DFT results

Formula; Symmetry; Functional; Remark; E_form [eV atom⁻¹]; measured
In₂Ga₂N₃Sb; R3m, rhombohedral; vdW-DF-C09; -; -0.1; -
monoclinic β-molybdenum(VI) oxide; -; HSE; -; -1.9; MoO3 (Pnma): formation enthalpy -744.6 kJ/mol (298 K)
MgAg₂Al₂; C2/m, monoclinic; PET-MAD-S 1.6 (machine-learned potential); -; -0.1; -
Cd₄MgSe₄Te; Imm2, orthorhombic; r²SCAN; -; -0.8; -
ZrTiV₂Si₂; P4mm, tetragonal; revTPSS; -; -0.8; -
LiAgLuBiTe₄; P2/m, monoclinic; r²SCAN; -; -0.8; -
MgScPdIn; F4̄3m, cubic; OFR2; -; -0.5; -
Fe3GaSn2; P6/mmm; DFT-LDA; doubtful: it includes the strain energy of another functional's geometry; -0.1; -
La3Zn2; Immm; HSE; -; -0.2; -
La3YAs4; Cmmm; r2SCAN+rVV10; doubtful: it includes the strain energy of another functional's geometry; -1.8; -
LaPt₃Al₂; P6/mmm, hexagonal; HSE; doubtful: it includes the strain energy of another functional's geometry; -1.3; -
Zr2CSi; P63/mmc; HSE; -; -0.9; -
RuRh₄Ti₅; P4/mmm, tetragonal; r2SCAN+rVV10; -; -0.8; -
CaCd₃Zn; I4mm, tetragonal; SevenNet-0 (machine-learned potential); -; -0.2; -
Ge₄Se₃Te; Cmmm, orthorhombic; HSE; -; -0.1; -
Sc₃Co₆CdIn₂; C2/m, monoclinic; HSE; -; 0.1; -
ZrTi2Se3H3I3; Cm; rVV10; -; -0.9; -
In₃GaSbAs₃; Amm2, orthorhombic; r2SCAN+D4; doubtful: it includes the strain energy of another functional's geometry; -0.3; -
CaSe2; C2/m; GGA-PBEsol; -; -1.2; -
calcium zirconium oxide; R3̄c, rhombohedral; r2SCAN+D3(BJ); -; -3.6; CaZrO3 (Pnma): formation enthalpy -1767 kJ/mol (298 K, Kubaschewski's thermochemical tables)
half-Heusler MgNiSb; F-43m; DFT-LDA; -; -0.3; -
PbPdPt₂O₆; Cmmm, orthorhombic; HSE; -; -0.6; -
BaAg2SnO4; I222; SevenNet-0 (machine-learned potential); -; -1.3; -
BaAuGaSn₂; I4mm, tetragonal; r2SCAN+SOC; -; -0.6; -
Au₂Al; P6̄2m, hexagonal; PET-OMAD-S (machine-learned potential); doubtful: it relaxed to a cell whose proportions differ from the given one's by over 8%; -0.3; Au2Al (γ): formation enthalpy -104.7 kJ/mol
BiGaSb₂S₆; R3m, rhombohedral; HSE06+D3(BJ); -; -0.4; -
YNi₂B₂; C2/c, monoclinic; r2SCAN+rVV10; -; -0.6; -
Zn3Cd2HgTe6; P3m1; HSE; -; -0.5; -
Mn₂Fe; C2/c, monoclinic; vdW-DF-cx; doubtful: it includes the strain energy of another functional's geometry; -0.1; -
RuRhGaGe; F-43m; MACE-MPA-0 (machine-learned potential); -; -0.4; -
TaNbPd₁₀; C2/m, monoclinic; PET-OMat-S (machine-learned potential); -; -0.4; -
niobium disilicide; Cmcm, orthorhombic; rev-vdW-DF2; -; -0.4; NbSi2 (P6222): formation enthalpy -32.1 kcal/mol, or -0.464 eV/atom (298 K)